Simulation summary

## Na2PdCl6 in R-3, sheet, 4 layers
GGA-PBEsol results
E$_{vac}$ − E$_{VBM}$: 7.7 eV

## SnS in I4/m, #87, (100) slab, 5.5 Å slab
r2SCAN+rVV10 results
E$_{vac}$ − E$_{VBM}$: 5.1 eV
observed: SnS (Pnma): ionisation energy = 4.71 eV (single crystal, (100) face, XPS valence band edge and secondary electron cutoff)